Simulation summary

bcc caesium / revTPSS / length of lattice vector a: 6.216 Å; vs measured: a = 6.05 Å (bcc)
sphene (calcium titanosilicate) [C2/c] / r²SCAN+D4 / length of lattice vector a: 6.549 Å / lattice parameter b: 8.682 Å / lattice constant c: 7.014 Å / unit-cell angle β: 113.71 degrees
Sr2CaWO6 [P21/c] / r²SCAN+D3 / length of lattice vector a: 5.742 Å / lattice parameter b: 5.854 Å / lattice constant c: 9.994 Å / unit-cell angle β: 125.22 degrees; vs measured: a = 5.77, b = 5.854 Å (powder X-ray diffraction, on the paper's own axes)
orthorhombic Ba4B11O20F [Cmc21] / vdW-DF3-opt2 / length of lattice vector a: 18.857 Å / lattice parameter b: 10.668 Å / lattice constant c: 8.613 Å; vs measured: a = 18.811, b = 10.715, c = 8.603 Å (296 K, diffraction, on the paper's own axes)
orthorhombic RbPSe6 [Pca21] / B3LYP (remark: it relaxed far from the starting structure) / length of lattice vector a: 12.573 Å / lattice parameter b: 7.451 Å / lattice constant c: 12.741 Å; vs measured: a = 11.776, b = 6.858, c = 11.46 Å (293 K, diffraction, on the paper's own axes)
C14 ZrAl2 [P63/mmc] / SCAN / length of lattice vector a: 5.276 Å / lattice constant c: 8.742 Å; vs measured: a = 5.282, c = 8.748 Å (Zn2Mg type)
Na3WO4Cl [P4/nmm] / DFT (PBE) / length of lattice vector a: 7.603 Å / lattice constant c: 5.408 Å; vs measured: a = 7.518, c = 5.36 Å (293 K, diffraction)
layered caesium antimony iodide / B3LYP / length of lattice vector a: 8.906 Å / lattice constant c: 10.964 Å; vs measured: a = 8.407, c = 10.399 Å (layered polymorph, 300 K, powder XRD)
orthorhombic ZnGdCsTe3 [Cmcm] / DFT-LDA / length of lattice vector a: 4.313 Å / lattice parameter b: 16.338 Å / lattice constant c: 11.436 Å; vs measured: a = 4.416, b = 16.715, c = 11.699 Å (153 K, X-ray diffraction, on the paper's own axes)
orthorhombic CsSCN (caesium thiocyanate) [Pnma] / revTPSS / length of lattice vector a: 8.147 Å / lattice parameter b: 6.488 Å / lattice constant c: 8.461 Å; vs measured: a = 7.978, b = 6.332, c = 8.332 Å (diffraction, on the paper's own axes)
monoclinic Hg3Se2Br2 [C2/m] / r²SCAN+rVV10 / length of lattice vector a: 17.515 Å / lattice parameter b: 9.339 Å / lattice constant c: 9.889 Å / unit-cell angle β: 90.53 degrees; vs measured: a = 17.529, b = 9.408, c = 9.775 Å (on the paper's own axes)
monoclinic KB3O5 (potassium triborate) [P21/c] / SCAN / length of lattice vector a: 9.246 Å / lattice parameter b: 6.625 Å / lattice constant c: 20.996 Å / unit-cell angle β: 94.57 degrees